Computed values

Formula & Symmetry & System & measured & Functional & Remark & Result \\
\hline
orthorhombic SrAu2SiSe4 & I222 & - & - & vdW-DF2 & doubtful: it includes the strain energy of another functional's geometry & formation energy -0.68 eV atom⁻¹ \\
tetragonal Zr3Te & P4/mmm & - & - & HISS & - & density of states N(E) averaged over approximately EF ± 0.4 eV 0.603 states/eV per atom \\
BaCrO4 & I41/amd & (110) surface, 11.1 Å film & bulk BaCrO4 (Pnma): optical gap 2.63 eV (at an unstated temperature) & HSE12 & - & calculated Eg (direct) 4.401 eV \\
CuMn5S8 & I-4m2 & Cd substituting for Mn (4-fold site), 1 in 10 & - & PBEsol+DMFT & - & largest screened d-shell local moment in the paramagnetic phase 3.862 Bohr magnetons; max. instantaneous d moment 3.996 Bohr magnetons \\
orthorhombic RbAgH2Br4 (010) & I222 & slab thickness = 12.1 Å & - & HSE06 & - & calculated Eg (direct) 4.411 eV \\
monoclinic SnSiGeSe6 & C2 & - & - & r2SCAN & - & cell volume per atom 28.6 Å^3/atom \\
monoclinic Rh2AgAuP4O16 & C2/m & - & - & PBEsol & doubtful & formation energy -1.48 eV atom⁻¹ \\
monoclinic La3Rh4Ga2 & C2/m & Rh_Ga⁰ center, 27-atom host supercell, chemical potentials taken from the elemental phases & - & r²SCAN+SOC & doubtful: it includes the strain energy of another functional's geometry & E_f 0.96 eV \\
rhombohedral Mg4Pd3Au (11-20) & R-3m & slab thickness = 4.5 Å & - & PBEsol & doubtful & density of states N(E) averaged over approximately EF ± 0.2 eV 0.398 states/eV per atom \\
SrLaCoH6 & F-43m & neutral Co vacancy, 36-atom cell, from the pure elements & - & PBEsol & - & E_f 1.33 eV \\
monoclinic NbW3Se6Te2 & Pm & Mo_W center (site 1 of 3), substituted fraction x = 1/6 & - & HISS & - & density of states N(E) averaged over approximately EF ± 0.4 eV 0.176 states/eV per atom \\
monoclinic CaTi2WO8 (100) & C2/m & slab thickness = 10.5 Å & - & MACE-MPA-0 (machine-learned potential) & - & E_surf 0.49 J m⁻² \\
orthorhombic Y2GeAs & Cmcm & - & - & PBEsol & - & cell volume per atom 23.1 Å^3/atom \\
monoclinic Nb2Mo2CN3 (110) & P2/m & slab thickness = 10.2 Å & - & PBEsol & - & E_surf 2.61 J m⁻² \\
hexagonal V5P3 & P63/mcm & neutral native vanadium interstitial, P-rich limit, 32-atom supercell & - & N12 & doubtful: it includes the strain energy of another functional's geometry & E_f 3.54 eV \\
monoclinic Sr2ZrSnO6 (010) & P21/c & slab thickness = 11.5 Å & - & HSE06 & - & E_vac − E_VBM 6.89 eV \\
Ti5Si3 & P63/mcm & Co substituting for Ti (15-fold site), 1 in 20 & - & HSE12 & - & density of states N(E) averaged over approximately EF ± 0.4 eV 0.372 states/eV per atom \\
rhombohedral MgSc2MnO6 & R-3 & - & - & CHGNet 0.3.0 (machine-learned potential) & - & cell volume per atom 11.0 Å^3/atom \\
rhombohedral SrPbScBiO6 & R3 & - & - & RS-DDH & - & calculated band gap 2.80 eV \\
Cd4SSe2Te & I-42m & - & - & PET-OMAD-S (machine-learned potential) & - & frequency of the lowest Γ-point optical mode (negative values denote imaginary frequencies) 38.25 cm-1 \\
SrHgPb & P63mc & (11-20) surface, 5.0 Å film & - & rev-vdW-DF2 & doubtful: it includes the strain energy of another functional's geometry & E_surf 0.69 J m⁻² \\
cubic Mo3Ni & Pm-3n & Pd_Ni center, substituted fraction x = 1/8 & - & r2SCAN & - & energy of substitution 0.20 eV \\
Mn2GaGe & I4mm & (100) surface, 4.1 Å film & - & PBEsol+DMFT & - & largest screened d-shell local moment in the paramagnetic phase 3.564 Bohr magnetons; max. instantaneous d moment 3.705 Bohr magnetons \\
tetragonal La4Ni3O8 & I4/mmm & P_Ni center (site 2 of 2), substituted fraction x = 1/6 & - & r2SCAN & doubtful & energy of substitution -0.23 eV \\